| crystal | symmetry | system | method | remark | result | experiment |
|---|---|---|---|---|---|---|
| Mo2S3Te | Pmc21 | sheet, 2 layers | DFT-HSE06 | - | computed smallest direct gap 0.948 eV | - |
| ScYN₂ | I4₁/amd | (001) surface, film thickness 7.0 Å | DFT-HSE06 | - | ionization potential (IP) 3.7 eV | - |
| Ga₃K | F222 | - | DFT-HSE06 | - | computed widest DOS gap near the Fermi level E_F 0.555 eV; computed ε(lowest unoccupied) − ε(highest occupied) 0.555 eV | - |
| AgC4NH3I | P-1 | neutral C vacancy (site 4 of 4), 60-atom cell | DFT (LDA) | - | computed widest DOS gap near the Fermi level E_F 1.159 eV; computed ε(lowest unoccupied) − ε(highest occupied) 1.159 eV | undoped AgC4NH3I (P-1): optical gap = 2.92 eV (powder, diffuse reflectance) |
| Sc₄MgCaO₈ | R3m | Ag dopant on a Ca site (Ag_Ca), substitution level 1/4 | DFT-r2SCAN | - | total spin moment per cell 1 μB; largest single-site spin moment (m_max) 0.450 μB | - |
| BaSr4Zn | P4/mmm | (110) surface, 8.5 Å film | DFT-r2SCAN | - | vacuum work function 2.5 eV | - |
| Tl₂YNaCl₆ | R3̄ | (112̄0) surface, film thickness 3.8 Å | SOGGA | doubtful: it includes the strain energy of another functional's geometry | surface formation energy 0.3 J m⁻² | - |
| Hf₁₂Te₃S | P1 | - | optPBE-vdW | - | average volume per atom 22 Å³ per atom | - |
| Cs₂SeS₂ | Cmc2₁ | Cl dopant on a S site (Cl_S), substitution level 1/12 | PBEsol+D3(BJ) | - | total spin moment per cell 1 μB; largest single-site spin moment (m_max) 0.392 μB | - |
| K2PdH3Br | Amm2 | - | DFT-r2SCAN | - | computed E_gap 2.5 eV | - |
| PtCuAl | - | (110) film, about 8 Å thick, with Ag for the outermost Cu | DFT-r2SCAN | - | computed E_gap 0.0 eV | - |
| Mn₄WTi | F4̄3m | - | BLYP | - | density of states within about 0.4 eV of the Fermi energy 1.436 states/eV per atom | - |
| Sn₂W₄TeS₇Se₄ | P1 | dopants far apart | r²SCAN+rVV10 | - | lattice parameter a 9.229 Å; b-axis lattice constant 9.478 Å; unit-cell edge length c 9.483 Å; minimum distance between the two tellurium atoms 4.663 Å | - |
| Al₄GaIr | Fddd | Ru dopant on an Ir site (Ru_Ir), substitution level 1/4 | optB86b-vdW | doubtful: it includes the strain energy of another functional's geometry | substitution energy E_sub 1.2 eV | - |
| Cr₃N | P312 | neutral He interstitial defect (Heᵢ), in the nitrogen-rich limit, using a cell of 24 atoms | PET-MAD-S 1.6 (machine-learned potential) | - | formation energy E_f 3.1 eV | - |
| FrNaLiP | Pmn21 | - | DFT-PBEsol | - | average volume per atom 28 Å³ per atom | - |